Crystal & Space group & Case & Theory & Remark & Result & experiment \\
\hline
Ca2CdSbBi & Cmc2_1 & - & DFT-r2SCAN & - & computed band gap 0.48 eV & - \\
Sc3GaAl2N6 & Cm & - & DFT-PBEsol & - & volume 12.0 Å³ per atom & - \\
Sc4AlSiNO8 & P21/c & - & DFT-PBEsol & without LO-TO splitting & highest zone-center phonon frequency 1031 cm⁻¹ & - \\
MnAgF6 & R-3 & - & DFT-HSE06 & - & net magnetic moment 0.25 μB per atom & - \\
C4H5IN2O & P-1 & under an applied pressure of 4 GPa & PBEsol+D3 & doubtful & mean electron effective mass 1.48 electron masses & - \\
LaSc3O6 & Imm2 & - & DFT-r2SCAN & - & hole mass (harmonic mean over directions) 1.129 m_e & - \\
Na2O & Fd-3m & +2% biaxial strain in the (111) plane & r²SCAN+D3(BJ)-ATM & - & volume 41.1 Å³ per atom & unstrained Na2O (Fm-3m): volume 14.25 Å³/atom (diffraction) \\
CoNiCu4Al4 & Cm & - & PET-OMat-S (machine-learned potential) & - & formation energy -0.20 eV per atom & - \\
Sc6Ru3Zn3BC2 & C2/m & - & DFT-r2SCAN & - & formation energy -0.50 eV per atom & - \\
Sc2BiSbTe6 & Cm & - & r²SCAN+D3(BJ) & - & formation energy -0.81 eV per atom & - \\
Ta3CoPd2Ge3 & Amm2 & - & MACE-MPA-0 (machine-learned potential) & - & volume 15.3 Å³ per atom & - \\
NbW3S3Se5 & P3m1 & - & DFT (LDA) & - & computed band gap 0.00 eV & - \\
Ni3Ag6In2 & C2/m & - & MACE-MPA-0 (machine-learned potential) & - & bulk modulus 96 GPa & - \\
ordered GaSe0.25S0.75 & C2/m & C2/m ordering, 50% unlike pairs & HSE06+D3 & - & computed band gap 2.43 eV & - \\
NiVF6 & R-3 & - & DFT-PBEsol & not the ground state & net magnetic moment 0.37 μB per atom & - \\
Zr4ZnCdN & P-1 & - & MACE-MPA-0 (machine-learned potential) & - & bulk modulus 113 GPa & - \\
Mg2Pb4I11Br & Pm & - & rVV10 & - & bulk modulus 17 GPa & - \\
Au2ZnSnS4 & P-42c & - & mBEEF & doubtful: it includes the strain energy of another functional's geometry & formation energy -0.25 eV per atom & - \\
CdZrSi2O7 & C2 & - & M08-SO & - & computed band gap 8.30 eV & - \\
C4H4TlI3N2 & P-1 & under an applied pressure of 2 GPa & HSEsol & doubtful & hole mass (harmonic mean over directions) 3.278 m_e & - \\
ScTe4 & P4/mcc & - & OFR2 & - & computed band gap 0.00 eV & - \\
CoPt2Cu3 & Pmmm & +1.5% biaxial strain in (001), no Poisson relaxation & DFT-r2SCAN & - & density of states within about 0.2 eV of the Fermi level 0.489 states/eV per atom; spin polarisation near the Fermi level -34.38 %; largest spin moment on one atom 2.222 μB; orbital moment of the most magnetic element 0.058 μB; energy relative to the unstrained cell 7.465 meV/atom; mean in-plane stress, positive in tension 6.003 GPa & - \\
InNbP2O8 & C2/m & - & DFT-PBEsol & - & onset of strong absorption (10 per μm) 3.338 eV; reflectance at 589 nm 15.11 %; refractive index at 589 nm 2.271; extinction coefficient at 589 nm 0.043; refractive index at 193 nm 1.212; extinction coefficient at 193 nm 1.002 & - \\
Hf4Ni4TlInSb2 & I-4 & - & PET-OMat-S+D3(BJ) (machine-learned potential) & - & lowest optical phonon at the zone centre (negative if imaginary) 79.58 cm⁻¹ & - \\
RbMnC3N3 & Fm-3m & - & DFT-PBEsol & - & net magnetic moment 0.12 μB per atom & - \\
OsAsP & P2/m & - & DFT-PBEsol & - & computed smallest direct gap 0.922 eV & - \\
VTiTaO6 & P4_2nm & - & DFT-r2SCAN & - & computed band gap 0.46 eV & - \\
C11H20N2S3 & P1 & - & rVV10 & doubtful & mean electron effective mass 4.80 electron masses & - \\
In5N3As2 & I4/mmm & at 9 GPa & DFT-r2SCAN & - & volume 16.0 Å³ per atom & - \\
Ru3Si & Fm-3m & - & SCAN+rVV10 & - & net magnetic moment 0.67 μB per atom & - \\
C23H11F5O2S2 & P-1 & at 1 GPa & HSE06+D3(BJ) & - & volume 10.1 Å³ per atom & C23H11F5O2S2 (P-1) at ambient pressure: volume 11.21 Å³/atom (293 K, diffraction) \\
ordered YAuSi0.25Ge0.75 & Cm & under biaxial strain of -2.4% in the (010) plane & HISS & - & computed band gap 0.00 eV & - \\